Calculated properties

trigonal VSn₄S₃Se₇ [P3m1], Bi dopant on a Sn site (site 2 of 4), sublattice concentration 1/12
functional: rVV10
DOS within ~0.4 eV of EF: 0.389 states/eV per atom
degree of spin polarisation around EF: 42.53 %
largest single-site spin moment (m_max): 1.498 Bohr magnetons

tetragonal Ca₂Cu₄SiAs₃ [P-4m2]
functional: HSE06 hybrid DFT
computed bandgap: 0.00 eV

cubic ScPtAgIn [F-43m]
functional: r2SCAN meta-GGA
lattice parameter a: 6.628 angstrom
calculated density: 10.56 g/cm³
avg. NN distance rNN: 2.870 angstrom
shortest nearest-neighbor distance: 2.870 angstrom

monoclinic LiH₃SO [C2/m]
functional: HSE06+D3
remark: doubtful: the cell and its end members may not have kept one structure
LiH₃O₂–LiH₃S₂ mixing energy (C2/m endmembers as reference): 87.10 meV atom⁻¹

orthorhombic BaCu₄Se₃ [Cmcm], As dopant on a Se site (6-fold site), sublattice concentration 1/12
functional: HSE06 hybrid DFT
remark: doubtful: it includes the strain energy of another functional's geometry
energy of substitution: 1.14 eV

tetragonal AgAuLiPO₄ [I-4]
functional: vdW-DF3-opt1
computed bandgap: 0.22 eV

monoclinic TiTa₂Nb₂ [C2/m], (100) facet, 13.4 Å slab
functional: HISS
DOS within ~0.2 eV of EF: 0.862 states/eV per atom

tetragonal Fe₂AlSi [P4/mmm], (110) facet, 3.9 Å slab
functional: MGGAC
net magnetization: 1.21 μB/atom

tetragonal Ru₂CoNi₂Al₅ [P4/mmm], (110) facet, 4.2 Å slab
functional: PBEsol+DMFT
largest screened d-shell local moment in the paramagnetic phase: 0.578 Bohr magnetons
maximum instantaneous local moment of a d shell: 1.457 Bohr magnetons
quasi-particle mass in units of the bare band mass: 1.582

monoclinic ordered Mg₀.₅Cd₀.₅Se₀.₂₅Te₀.₇₅ [C2], As dopant on a Te site (site 2 of 3), sublattice concentration 1/12
functional: HSE06 hybrid DFT
computed maximum gap around the Fermi energy: 1.089 eV
computed occupied-unoccupied gap: 0.648 eV
total spin moment per cell: 1 Bohr magnetons
largest single-site spin moment (m_max): 0.298 Bohr magnetons

trigonal Sn₆Ge₅Si [P3m1], neutral Sn vacancy (site 6 of 6), 36-atom cell, chemical potentials of the pure elements
functional: r2SCAN meta-GGA
energy of formation: 0.89 eV

monoclinic ordered Mg₀.₂₅Zn₀.₇₅S [Cm], (010) facet, 5.8 Å slab
functional: r2SCAN meta-GGA
computed minimum vertical band gap: 3.396 eV
measured: Mg0.25Zn0.75S (alloy, P63mc): band gap = 3.95 eV (film, 300 K, optical transmission)

trigonal PtCuAl [P-3m1], neutral Al vacancy, 36-atom cell, chemical potentials of the pure elements
functional: HSE06 hybrid DFT
remark: doubtful: it includes the strain energy of another functional's geometry
energy of formation: 2.59 eV

orthorhombic BaIrP [Cmce]
functional: PET-MAD-S 1.6 (machine-learned potential)
B0: 92 GPa

orthorhombic BaPdZn₂ [Cmcm], Co dopant on a Pd site, sublattice concentration 1/8
functional: r2SCAN meta-GGA
energy of substitution: 2.03 eV

tetragonal WPt₃CuAg [I4/mmm]
functional: PET-OMAD-S (machine-learned potential)
Hill shear modulus: 78.99 GPa
E_Hill: 210.4 GPa
highest phonon frequency at q = 0 for the cell used in the calculation: 205.9 cm⁻¹
WPt₃Cu₂–WPt₃Ag₂ mixing energy (P4/mmm endmembers as reference): 27.15 meV atom⁻¹
polycrystalline Poisson's ratio ν (Hill average): 0.332
vL (polycrystal): 4.216 km s⁻¹